First-principles data

Within r2SCAN+rVV10, Cs2NaSb [R3m] is found to have an enthalpy of formation of -0.55 eV atom⁻¹.
Zn3As2 [I41/acd] was studied in r2SCAN+rVV10, where its calculated Eg equals 0.57 eV. In the lab, Zn3As2 (I41/acd) shows a band gap of 1.0 eV.
ErLuO2(O2) [Cm] was studied in hybrid DFT (HSE06) (remark: 4f levels left out), where its calculated min. direct gap equals 6.00 eV.
Within DFT (r2SCAN), Al2N4O3Si2W [P3m1] is found to have a density ρ of 5.32 g/cm3, a formation energy ΔEcp relative to the most competing phases of 89 meV/atom and a cohesive energy of the solid of 6.28 eV atom⁻¹.